DFT results

Task: estimate the DFT-r2SCAN result for yttrium replacing magnesium in β-NaFeO2-type MgSiN₂ (1 in 8).
Answer: total magnetization of the cell 1 μB

Task: estimate the DFT (LDA) result for Cd₂BaCs₂O₄(010) (C2/m) (4.0 Å film).
Answer: valence band maximum below the vacuum level 3.09 eV

Task: estimate the DFT-HSE06 result for spinel Cr₂HgSe₄.
Answer: D(E) averaged from about 0.4 eV below to about 0.4 eV above EF 0.018 states/eV per atom and highest spin magnetic moment among all atomic sites 3.163 μB
Experimentally, Cr2HgSe4 (Fd-3m) has an ordered moment of 3 μB (for Cr, 2 K, saturation magnetization per Cr ion).

Q: What does DFT-PBEsol give for gallium replacing silicon in Ni₄HfSi₂ (P4₂/mnm) (1 in 8)?
A: The D(E) averaged from about 0.4 eV below to about 0.4 eV above EF is 0.749 states/eV per atom.

Q: What does DFT-HSE06 give for Co₃RbO₆(010) (C2/m) (16.8 Å film)?
A: The calculated band gap Eg is 0.00 eV.

Task: estimate the DFT-r2SCAN result for Fe substituting for P in Cu3PS4 (Pmn21) (1 in 4).
Answer: a-axis lattice constant 7.250 angstrom, cell length b 6.279 angstrom, length of lattice vector c 6.066 angstrom, doped-site bond distance d_avg, averaged over the 4 nearest neighbours 2.210 angstrom and per-atom volume change ΔV/V0 0.879 %

Q: What does DFT-r2SCAN give for Al substituting for Zn in Zr2CoZn (P4/mmm) (1 in 8)?
A: The energy of substitution is -0.37 eV.

Task: estimate the DFT-r2SCAN result for Si substituting for Al in SrBi2Al2O7 (R32) (1 in 8) (remark: doubtful).
Answer: total magnetization of the cell 1 μB

Q: What does DFT-r2SCAN give for neutral antisite nickel on the gallium sublattice in Ga₂NiCo₂IrFe₂ (P4̄m2) (32-atom cell, from the pure elements) (remark: doubtful: it includes the strain energy of another functional's geometry)?
A: The energy of formation is 0.70 eV.

Q: What does TM give for hexagonal CuS?
A: The D(E) averaged from about 0.4 eV below to about 0.4 eV above EF is 0.339 states/eV per atom.

Task: estimate the N12 result for titanium replacing scandium in AlCu₂Sc (Fm3̄m) (1 in 8) (remark: doubtful: it includes the strain energy of another functional's geometry).
Answer: energy of substitution 0.37 eV

Q: What does DFT-r2SCAN give for a neutral indium self-interstitial in In₃P₂As (Pm) (24-atom cell, from the pure elements) (remark: doubtful)?
A: The energy of formation is 3.71 eV.

Q: What does r2SCAN+D3(BJ) give for ZnHf₂C(112̄0) (R3̄m) (4.9 Å film)?
A: The E_vac − EF is 3.57 eV.

Q: What does DFT-PBEsol give for CsIF (I4/mmm)?
A: The hole effective mass mh* harmonically averaged over directions is 1.448 mₑ, the G_Hill is 6.81 GPa, the isotropic Young's modulus in the Voigt–Reuss–Hill (VRH) scheme is 18.19 GPa, the C11 is 23.35 GPa and the C12 is 9.38 GPa.

Q: What does DFT-r2SCAN give for the (11-20) surface of Ba2Pd6GeAs (R-3m) (10.0 Å film)?
A: The surface energy σ is 0.91 J m-2.

Task: estimate the DFT-r2SCAN result for vanadium replacing tin in SnSr₂O₄ (P4₂/ncm) (1 in 4).
Answer: a-axis lattice constant 5.709 angstrom, length of lattice vector c 12.46 angstrom, doped-site bond distance d_avg, averaged over the 6 nearest neighbours 1.952 angstrom and per-atom volume change ΔV/V0 -2.523 %

Task: estimate the DFT-HSE06 result for the neutral niobium vacancy (4-fold site) in Nb₃Ge₂ (P4/mbm) (30-atom cell).
Answer: D(E) averaged from about 0.4 eV below to about 0.4 eV above EF 0.371 states/eV per atom

Q: What does DFT-HSE06 give for a sheet of HfZrSnSe6?
A: The EA is 5.61 eV.

Q: What does DFT-PBEsol give for cadmium replacing scandium (site 3 of 4) in InSc₄YN₆ (P3m1) (1 in 12)?
A: The energy of substitution is 6.10 eV.

Q: What does DFT-HSE06 give for the (11-20) surface of Zr2Ni3Sn2 (R3m) (8.7 Å film)?
A: The D(E) averaged from about 0.2 eV below to about 0.2 eV above EF is 0.418 states/eV per atom.

Task: estimate the DFT-r2SCAN result for sulfur replacing nitrogen in Ti₃HfC₂N₂ (R3̄m) (1 in 8).
Answer: D(E) averaged from about 0.4 eV below to about 0.4 eV above EF 0.314 states/eV per atom

Q: What does vdW-DF2 give for O substituting for N (site 3 of 4) in Sc7AlN8 (P2/m) (1 in 16) (remark: doubtful: it includes the strain energy of another functional's geometry)?
A: The energy of substitution is -3.39 eV.

Q: What does SevenNet-0 (machine-learned potential) give for Sc8C2O (C2/m)?
A: The bulk modulus is 109 GPa.

Q: What does DFT-r2SCAN give for BiNb₆Sb (Pm3̄)?
A: The density ρ is 9.823 g cm⁻³, the ⟨dNN⟩ is 2.711 angstrom, the average distance from Bi to its 12 nearest neighbors is 2.979 angstrom and the average distance from Sb to its 12 nearest neighbors is 2.964 angstrom.